Calculated properties

AgMg5Ba6 (Cmmm, No. 65), (100) face, d_slab = 9.0 Å / r²SCAN / E_surf: 0.5 J m⁻²
Rh2NiAl (Fm-3m), (110) surface, 8.3 Å film / LDA (remark: doubtful: it includes the strain energy of another functional's geometry) / E_surf: 2.5 J m⁻²
NiIr2 (I4/mmm, No. 139) / r²SCAN / volume per atom: 13 Å3/atom
Ti3HfAs2P2 (P3m1, No. 156) / r²SCAN / volume per atom: 17 Å3/atom
Ru2IrNiAl4 (R-3m) / mTASK / DOS near EF (about ±0.4 eV): 0.167 states/eV per atom
AlGa2PAs2 (P3m1, No. 156), neutral arsenic vacancy (site 3 of 4), 48-site supercell / r2SCAN+rVV10 (remark: doubtful: the moment doesn't fit the electron count, so bands are partly filled on this k-mesh) / M_tot per cell: 0.778 μ_B / largest atomic spin magnetic moment: 0.055 μ_B
GaInMn2La6S14 (P3, No. 143) / HSE (remark: not the ground state) / volume per atom: 24 Å3/atom
Ti3Si (Pm-3n, No. 223), hafnium substitutional on titanium, 1/24 substitution / HSE (remark: doubtful: the cells may differ in a second way, such as a distortion that only some of them made, so their differences needn't come from the stated change) / DOS near EF (about ±0.4 eV): 0.959 states/eV per atom
SnInAu4Sb2 (I4/mmm, No. 139), (100) face, d_slab = 14.1 Å / HSE (remark: doubtful) / DOS near EF (about ±0.2 eV): 0.425 states/eV per atom
Zr6CuAs2, (10-10) film, about 13 Å thick (on the ordered crystal's own axes) / r²SCAN / DOS near EF (about ±0.2 eV): 0.965 states/eV per atom
Fe11Si5 (Pm-3m, No. 221), ruthenium substitutional on silicon (site 3 of 3), 1/10 substitution / r²SCAN / DOS near EF (about ±0.4 eV): 0.647 states/eV per atom / spin polarization near EF: -36.94 % / M_tot per cell: 51.18 μ_B / largest atomic spin magnetic moment: 2.813 μ_B
In3AsS2 (Immm, No. 71), (100) face, d_slab = 7.9 Å / LDA / DOS near EF (about ±0.2 eV): 0.200 states/eV per atom
Al8PAs5Sb2 (Pm, No. 6), neutral phosphorus antisite on the antimony site (site 1 of 2), 48-site supercell / TM / theoretical largest energy gap near the Fermi level: 1.028 eV / theoretical ε(lowest unoccupied) − ε(highest occupied): 1.028 eV
NbTiSi4 (F222, No. 22) / GGA-PBEsol / cell length a: 4.782 Å / unit-cell parameter b: 8.254 Å / lattice parameter c: 8.571 Å / theoretical density: 4.970 g cm⁻³ / avg. NN distance rNN: 2.533 Å / shortest nearest-neighbor distance: 2.517 Å
ordered Hf0.25Ti0.75Au (Fmm2, No. 42) / r²SCAN / volume per atom: 18 Å3/atom
Ga3Mo (P4_2/mnm, No. 136) / HSE / theoretical largest energy gap near the Fermi level: 0.504 eV / theoretical ε(lowest unoccupied) − ε(highest occupied): 0.504 eV
NpOSe (P4/nmm) / HSE / largest atomic spin magnetic moment: 2.758 μ_B
Nb3WSi2C6 (P3m1), Ta substituting for Nb (site 1 of 3), 1 in 9 / MACE-MPA-0 (machine-learned potential) / substitutional energy: -0.1 eV
AlGa3P2As2 (Fmm2, No. 42) / SevenNet-0 (machine-learned potential) / B0: 71 GPa
CoRuMnV (F-43m, No. 216), (110) face, d_slab = 4.1 Å / r²SCAN (remark: doubtful) / DOS near EF (about ±0.2 eV): 0.837 states/eV per atom / spin polarization near EF: -48.13 % / largest atomic spin magnetic moment: 4.083 μ_B
InPt2La2 (P4/mbm, No. 127), (100) face, d_slab = 7.8 Å / r²SCAN / avg. NN distance rNN: 2.909 Å / separation of the film's two opposite outermost atomic planes: 6.520 Å / shortest nearest-neighbor distance: 2.887 Å
AuPd2Zr (I4/mmm, No. 139), (100) face, d_slab = 8.1 Å / r²SCAN / avg. NN distance rNN: 2.792 Å / separation of the film's two opposite outermost atomic planes: 6.273 Å / shortest nearest-neighbor distance: 2.760 Å
AlNiMoTa (F-43m, No. 216), (110) face, d_slab = 6.5 Å / HISS (remark: doubtful: it includes the strain energy of another functional's geometry) / E_surf: 2.6 J m⁻²
CuIrS2 (C2/m), (100) surface, 11.7 Å film / HLE16 / ionization potential: 4.8 eV
Fe4Al3, (001) film, about 10 Å thick ({100} on the underlying cubic axes), with Ga for the outermost Al / GGA-PBEsol / DOS near EF (about ±0.2 eV): 0.690 states/eV per atom / spin polarization near EF: -19.63 % / largest atomic spin magnetic moment: 2.167 μ_B
SnTi3C (P4/mbm, No. 127) / HSE / DOS near EF (about ±0.2 eV): 0.584 states/eV per atom
SnCd4Se5 (C2/m, No. 12) / r2SCAN+D3(BJ)-ATM / DOS near EF (about ±0.4 eV): 0.096 states/eV per atom
Ti2HfC2 (R-3m, No. 166), (11-20) face, d_slab = 7.9 Å / r²SCAN / E_vac − EF: 3.2 eV
CuPdYLa (F-43m, No. 216) / GGA-PBEsol (remark: without LO-TO splitting) / top zone-centre optical mode: 131 1/cm
Pd4ScLa2Sb3 (P-4m2, No. 115) / PET-OMat-S (machine-learned potential) / Voigt–Reuss–Hill shear modulus: 22.24 GPa / Young's modulus (Voigt–Reuss–Hill average): 61.42 GPa / elastic tensor component C11: 121.1 GPa / elastic tensor component C12: 59.05 GPa / elastic tensor component C13: 73.40 GPa / elastic tensor component C33: 119.7 GPa
ZnCd2Se3 (Cmc2_1, No. 36), (110) face, d_slab = 4.1 Å / HSE12 / theoretical band gap: 3.5 eV [expt.: bulk ZnCd2Se3 (alloy, P63mc): band gap 1.99 eV (295 K, photoluminescence)]
Al3AgNi (P3m1, No. 156), neutral silver antisite on the nickel site, 45-site supercell, all Δμ = 0 relative to the elemental phases / GGA-PBEsol / ΔEf: 1.7 eV